Calculated properties

TiNb (space group #65) | HSE12 | electronic density of states near the Fermi level (within about 0.2 eV): 1.108 states/eV per atom | ⟨v$_{F}$⟩: 4.534 10⁵ m/s
TaRuCo (space group P63/mmc), at 9 GPa | DFT (LDA) | electronic density of states near the Fermi level (within about 0.2 eV): 0.648 states/eV per atom
W$_{3}$Ta$_{2}$Zr (space group #123), on the lattice of ZrTa2Nb3 | HSE03 | electronic density of states near the Fermi level (within about 0.2 eV): 0.932 states/eV per atom
B2 ruthenium monosilicide | r2SCAN-L | electronic density of states near the Fermi level (within about 0.2 eV): 0.143 states/eV per atom
FeMnSe$_{2}$ (space group #115) | r2SCAN-L | electronic density of states near the Fermi level (within about 0.2 eV): 0.490 states/eV per atom | ⟨v$_{F}$⟩: 3.565 10⁵ m/s | spin polarization near the Fermi level: 30.96 % | maximum site-projected spin moment: 2.392 Bohr magnetons
ordered Sn$_{0.9}$Si$_{0.1}$ (space group #160), +2% biaxial strain in the (0001) plane | DFT (LDA) | electronic density of states near the Fermi level (within about 0.2 eV): 0.081 states/eV per atom | E$_{strained}$ − E$_{unstrained}$: 7.783 meV per atom | average in-plane stress (tensile positive): 1.841 GPa
Ag$_{5}$La (space group #191) | DFT (LDA) | electronic density of states near the Fermi level (within about 0.2 eV): 0.601 states/eV per atom
WLaF$_{6}$ (space group #225), on the lattice of ScWF6 | hybrid DFT (HSE06) | electronic density of states near the Fermi level (within about 0.2 eV): 1.198 states/eV per atom
Sc$_{2}$CH$_{2}$ (space group #164) | DFT (LDA) | electronic density of states near the Fermi level (within about 0.2 eV): 0.148 states/eV per atom | arithmetic mean of the Voigt and Reuss shear moduli: 94.56 GPa | VRH-averaged elastic modulus E: 231.3 GPa | elastic modulus C$_{11}$: 284.9 GPa | elastic modulus C$_{12}$: 76.50 GPa | elastic modulus C$_{13}$: 73.23 GPa
AlAg (space group #10) | hybrid DFT (HSE06) | electronic density of states near the Fermi level (within about 0.2 eV): 0.265 states/eV per atom
WHfS$_{2}$Se$_{2}$ (space group #12) | hybrid DFT (HSE06) | electronic density of states near the Fermi level (within about 0.2 eV): 0.451 states/eV per atom
InPtZr (space group #194) | DFT-PBEsol | electronic density of states near the Fermi level (within about 0.2 eV): 0.452 states/eV per atom | arithmetic mean of the Voigt and Reuss shear moduli: 40.93 GPa | VRH-averaged elastic modulus E: 112.5 GPa | elastic modulus C$_{11}$: 217.9 GPa | elastic modulus C$_{12}$: 166.1 GPa | elastic modulus C$_{13}$: 88.13 GPa
beta-zirconium monosilicide (space group #63), +3% biaxial strain in the (010) plane, other dimensions held | OFR2 | electronic density of states near the Fermi level (within about 0.2 eV): 0.327 states/eV per atom | E$_{strained}$ − E$_{unstrained}$: 32.44 meV per atom | average in-plane stress (tensile positive): 9.311 GPa
MoNb$_{4}$N$_{5}$ (space group #38) | vdW-DF-cx | electronic density of states near the Fermi level (within about 0.2 eV): 0.272 states/eV per atom
YNiHgGe2 (space group I-4m2) | r2SCAN+rVV10 | electronic density of states near the Fermi level (within about 0.2 eV): 0.240 states/eV per atom
Ir$_{3}$Ru (space group #139) | DFT (r2SCAN) | electronic density of states near the Fermi level (within about 0.2 eV): 0.898 states/eV per atom | ⟨v$_{F}$⟩: 6.720 10⁵ m/s | directionally averaged bare plasma frequency: 10.10 eV | free-carrier plasma energy in the ab plane: 10.20 eV | intraband plasma frequency ω$_{p}$ (E ∥ c): 9.901 eV | direction-averaged ρλ: 4.002 10⁻¹⁶ Ω m²
Sc3Bi2Se (space group Immm) | LDA (VWN) | electronic density of states near the Fermi level (within about 0.2 eV): 0.452 states/eV per atom
Mn$_{2}$CaP$_{2}$ (space group #164), +0.75% uniaxial strain along [0001] | DFT (r2SCAN) | electronic density of states near the Fermi level (within about 0.2 eV): 0.638 states/eV per atom | spin polarization near the Fermi level: -13.95 % | maximum site-projected spin moment: 2.994 Bohr magnetons | E$_{strained}$ − E$_{unstrained}$: 0.326 meV per atom | axial stress under uniaxial loading (tensile positive): 0.793 GPa; vs experimental value: Mn2CaP2 (P-3m1): ordered moment 4.2 μB (for Mn, give or take 0.5, at a low temperature, by neutron diffraction, on a single crystal)
PbGeSi (space group C2/m) | DFT-PBEsol | electronic density of states near the Fermi level (within about 0.2 eV): 0.140 states/eV per atom | arithmetic mean of the Voigt and Reuss shear moduli: 27.98 GPa | VRH-averaged elastic modulus E: 71.51 GPa | Poisson's ratio (Hill): 0.278 | polycrystalline longitudinal sound velocity: 3.784 km s⁻¹ | aggregate shear-wave velocity V$_{S}$: 2.099 km s⁻¹
Zr$_{3}$N$_{2}$ (space group #160) | DFT (r2SCAN) | electronic density of states near the Fermi level (within about 0.2 eV): 0.704 states/eV per atom | directionally averaged bare plasma frequency: 3.043 eV | free-carrier plasma energy in the ab plane: 2.986 eV | intraband plasma frequency ω$_{p}$ (E ∥ c): 3.152 eV | direction-averaged ρλ: 15.76 10⁻¹⁶ Ω m² | in-plane ρλ product: 17.07 10⁻¹⁶ Ω m²
Al$_{2}$Y$_{6}$C (space group #225) | LAK | electronic density of states near the Fermi level (within about 0.2 eV): 0.731 states/eV per atom
AlMoTaTi (space group #47) | rMS-RPBEl | electronic density of states near the Fermi level (within about 0.2 eV): 0.843 states/eV per atom | ⟨v$_{F}$⟩: 3.306 10⁵ m/s
PbGe (space group #44) | OFR2 | electronic density of states near the Fermi level (within about 0.2 eV): 0.156 states/eV per atom
La4SnSe3 (space group I4/mmm), +1.6% uniaxial strain along [100] | DFT (LDA) | electronic density of states near the Fermi level (within about 0.2 eV): 0.410 states/eV per atom